{"compound": "Ti4Hf2C3N3", "space_group": "P1, No. 1", "system": "neutral titanium antisite on the hafnium site (next to 4 C and 2 N), 24-atom supercell, elemental reference states", "method": "r²SCAN", "defect formation energy [eV]": 0.01}
{"compound": "LaIrSi3 (lanthanum iridium silicide)", "space_group": "I4mm, No. 107", "system": "neutral oxygen interstitial, 25-atom supercell, elemental reference states", "method": "PBEsol", "defect formation energy [eV]": -2.80}
{"compound": "In2TeS", "system": "isolated sheet", "method": "PBE", "remark": "doubtful", "electron affinity (EA) [eV]": 3.91}
{"compound": "In3Sb", "space_group": "Pmm2", "method": "LDA", "calculated density [g cm⁻³]": 7.651, "mean NN distance [Å]": 3.102, "a-axis lattice constant [Å]": 3.102, "lattice constant b [Å]": 5.349, "c [Å]": 6.099, "average bond length from In to its 12 closest atoms [Å]": 3.312}
{"compound": "Ir6YLuBC3", "space_group": "P-6m2, No. 187", "method": "SevenNet-l3i5 (machine-learned potential)", "remark": "doubtful: the cell and its end members may not have kept one structure", "energy of mixing ΔE_mix (reference states: LuYIr6B4 and LuYIr6C4, both in space group P6/mmm) [meV/atom]": 13.67}
{"compound": "ZrTiGe2", "space_group": "Amm2", "system": "(010) surface, 5.8 Å film", "method": "PBE", "mean NN distance [Å]": 2.696, "z_max − z_min of the slab's atomic positions [Å]": 4.181, "shortest interatomic distance [Å]": 2.621}
{"compound": "L12 Pd3Fe", "space_group": "Pm-3m", "system": "neutral Fe-on-Pd antisite, 32-atom cell", "method": "PBEsol", "DOS within ~0.4 eV of E_F [states/eV per atom]": 0.940, "electron spin polarization in an energy window around E_F [%]": -46.47, "total spin moment per cell [μ_B]": 36.04, "highest spin magnetic moment among all atomic sites [μ_B]": 3.260}
{"compound": "wurtzite SiGe", "space_group": "P63mc", "system": "(10-10) surface, 10.2 Å film, hydrogen-capped", "method": "HSE06@PBE", "remark": "doubtful: the k-mesh, or the interpolation on it, may be too coarse", "VBM depth below vacuum [eV]": 4.73}
{"compound": "TaSiC2", "space_group": "P3m1, No. 156", "system": "silicon-site indium (site 1 of 2), 1 out of 8", "method": "r²SCAN", "a-axis lattice constant [Å]": 3.271, "c [Å]": 10.88, "average nearest-neighbor distance at the 4-coordinate dopant site [Å]": 2.178, "relative change in mean atomic volume [%]": 2.778}
{"compound": "TlGaTeS", "space_group": "R3m", "method": "PET-MAD-S 1.6 (machine-learned potential)", "remark": "doubtful: it includes the strain energy of another functional's geometry", "formation energy from the elements [eV per atom]": -0.30}
{"compound": "TaNbC2 (tantalum niobium carbide)", "space_group": "Pmma, No. 51", "system": "niobium-site lead, 1 out of 8", "method": "r²SCAN+SOC", "DOS within ~0.4 eV of E_F [states/eV per atom]": 0.366}
{"compound": "SiTe2", "space_group": "I-42d, No. 122", "system": "(110) surface plane, 20.0 Å thick film", "method": "r²SCAN", "VBM depth below vacuum [eV]": 5.65}
{"compound": "GaAlSb2 (gallium aluminum antimonide)", "space_group": "P3m1, No. 156", "system": "aluminum-site zinc, doped with 25% zinc", "method": "revPBE", "calculated energy gap between occupied and unoccupied states [eV]": 0.000}
{"compound": "BaCuRuAs2 (barium copper ruthenium arsenide)", "space_group": "I-4m2, No. 119", "system": "(100) surface plane, 8.3 Å thick film", "method": "PBE", "DOS within ~0.2 eV of E_F [states/eV per atom]": 0.608}
{"compound": "Ga2TeSe", "system": "neutral selenium vacancy in a sheet, 36-atom supercell", "method": "PBE", "thickness d from the bottommost to the topmost atom [Å]": 5.141, "average outward displacement of the defect's nearest neighbors [Å]": -0.180, "maximum change in position of a host atom [Å]": 0.210}
{"compound": "Ag-Cu-Sn compound AgCu5Sn2", "space_group": "Pmm2, No. 25", "system": "tin-site cadmium (site 1 of 2), doped with 25% cadmium", "method": "PBEsol", "DOS within ~0.4 eV of E_F [states/eV per atom]": 0.284}
{"compound": "Hg4ZnTe5 (mercury zinc telluride)", "space_group": "Imm2, No. 44", "system": "(100) surface plane, 6.7 Å thick film", "method": "LDA", "electron affinity (EA) [eV]": 4.17}
{"compound": "HfSn2GeN4", "space_group": "Cm, No. 8", "method": "HSE06@PBE", "calculated band gap [eV]": 1.67}
{"compound": "1T-TiSe2", "space_group": "P-3m1, No. 164", "system": "isolated sheet, 4-layer stack", "method": "PBE+D2", "WF [eV]": 5.37}
{"compound": "W2Ta2GeSi7", "space_group": "Cm, No. 8", "system": "neutral nitrogen interstitial, 36-atom supercell, elemental reference states", "method": "PBEsol", "defect formation energy [eV]": 1.66}
{"compound": "YInSc2N4 (yttrium indium scandium nitride)", "space_group": "Pmm2, No. 25", "method": "LDA", "formation energy from the elements [eV per atom]": -1.64}
{"compound": "Be2ZnCdO4 (beryllium zinc cadmium oxide)", "space_group": "Pm, No. 6", "method": "PBE", "remark": "doubtful: it includes the strain energy of another functional's geometry", "energy of mixing ΔE_mix (reference states: BeZnO2 and BeCdO2, both in space group Pmn21) [meV/atom]": 35.97}
{"compound": "3R-NbSe2", "system": "isolated sheet, layer count 1", "method": "PBEsol", "WF [eV]": 5.56, "expt.": "NbSe2 (P63/mmc): work function 5.9 eV"}
{"compound": "Th-Au compound ThAu2", "space_group": "P6/mmm, No. 191", "method": "r²SCAN", "DOS within ~0.4 eV of E_F [states/eV per atom]": 0.628}
{"compound": "R8 Ge", "system": "(11-20) surface plane, H-passivated thin film, t = 12.3 Å", "method": "PET-OMat-S (machine-learned potential)", "surface energy referenced to the bulk and molecular H2 [J/m^2]": 0.377}
{"compound": "VTaNbC3 (vanadium tantalum niobium carbide)", "space_group": "P3m1, No. 156", "system": "neutral tantalum antisite on the niobium site, 24-atom supercell", "method": "MS2", "DOS within ~0.4 eV of E_F [states/eV per atom]": 0.383}
{"compound": "SnPtSe4 (tin platinum selenide)", "system": "isolated sheet", "method": "PBE", "electron affinity (EA) [eV]": 4.58}
{"compound": "Hf2ZrSe6 (hafnium zirconium selenide)", "space_group": "P-31m, No. 162", "system": "isolated sheet, 2-layer stack", "method": "PBE+D3(BJ)", "electron affinity (EA) [eV]": 5.10}
{"compound": "ZnMg4HgS4Se2", "space_group": "Cm, No. 8", "method": "r²SCAN", "average volume per atom [Å³/atom]": 23.8}
{"compound": "ZrTi2N3 (zirconium titanium nitride)", "space_group": "P-3m1, No. 164", "system": "zirconium-site tin, 1 out of 4", "method": "PBE", "DOS within ~0.4 eV of E_F [states/eV per atom]": 0.399}
{"compound": "Ag", "method": "PBEsol", "a-axis lattice constant [Å]": 4.051, "calculated density [g cm⁻³]": 10.78, "mean NN distance [Å]": 2.865, "shortest interatomic distance [Å]": 2.865, "expt.": "a = 4.09 Å (fcc), density 10.5 g/cm³ (bulk)"}
{"compound": "Cd5MgS3Se3", "space_group": "Pm, No. 6", "system": "neutral sulfur vacancy (site 3 of 3), 24-atom supercell", "method": "HSE06@PBE", "calculated maximum bandgap in the neighbourhood of the Fermi energy [eV]": 1.942, "calculated energy gap between occupied and unoccupied states [eV]": 1.942}